First-principles data

| Formula | Symmetry | Case | Functional | Remark | Result | lab value |
|---|---|---|---|---|---|---|
| antiperovskite Sc3AlC | - | - | DFT-LDA | - | DOS within ~0.2 eV of E_F 0.263 states/eV per atom | - |
| Li | Im-3m | -3% biaxial strain in the (001) plane | r²SCAN | - | DOS within ~0.2 eV of E_F 0.445 states/eV per atom; average Fermi velocity 9.169 10⁵ m/s; direction-averaged ω_p 6.963 eV; basal-plane Drude plasma energy ħω_p 6.975 eV; c-axis Drude plasma frequency 6.939 eV; product of resistivity and electron mean free path, averaged over directions 9.619 10⁻¹⁶ Ω m² | unstrained Li (Im-3m): plasma energy = 6.4 eV (Drude fit to optical data) |
| HfTiB2 | P4/mmm | on the lattice of HfTiC2 | DFT-LDA | - | DOS within ~0.2 eV of E_F 0.498 states/eV per atom; average Fermi velocity 6.684 10⁵ m/s | - |
| hcp Os | - | - | GGA-PBEsol | - | DOS within ~0.2 eV of E_F 0.578 states/eV per atom; average Fermi velocity 7.905 10⁵ m/s; G_VRH 281.1 GPa; Young's modulus E in the Hill approximation 696.5 GPa; single-crystal elastic constant C11 801.9 GPa; single-crystal elastic constant C12 252.0 GPa | shear modulus = 275.2 GPa (single crystal, Hill average of measured single-crystal constants), Young's modulus = 620 GPa (hexagonal, 298 K), C11 = 749.5 GPa (single crystal, 300 K), C12 = 229.9 GPa (single crystal, 300 K) |
| rock-salt LaTe | Fm-3m, no. 225 | biaxially strained by -1.5% in the (111) plane | GGA-PBEsol | - | DOS within ~0.2 eV of E_F 0.673 states/eV per atom; average Fermi velocity 6.448 10⁵ m/s; direction-averaged ω_p 5.003 eV; basal-plane Drude plasma energy ħω_p 4.973 eV; c-axis Drude plasma frequency 5.063 eV; product of resistivity and electron mean free path, averaged over directions 13.95 10⁻¹⁶ Ω m² | - |
| ZrTaC2 | P-6m2, no. 187 | - | r²SCAN | - | DOS within ~0.2 eV of E_F 0.527 states/eV per atom; average Fermi velocity 4.216 10⁵ m/s; direction-averaged ω_p 5.260 eV; basal-plane Drude plasma energy ħω_p 4.841 eV; c-axis Drude plasma frequency 6.012 eV; product of resistivity and electron mean free path, averaged over directions 9.248 10⁻¹⁶ Ω m² | - |
| ordered Hf0.5Ti0.5N | P-6m2, no. 187 | - | GGA-PBEsol | - | DOS within ~0.2 eV of E_F 0.270 states/eV per atom; G_VRH 158.1 GPa; Young's modulus E in the Hill approximation 399.1 GPa; single-crystal elastic constant C11 540.6 GPa; single-crystal elastic constant C12 155.9 GPa; single-crystal elastic constant C13 128.9 GPa | - |
| ScIn3 | Pm-3m, no. 221 | at the lattice parameters of LaIn3 | r²SCAN+rVV10 | doubtful | DOS within ~0.2 eV of E_F 0.503 states/eV per atom | - |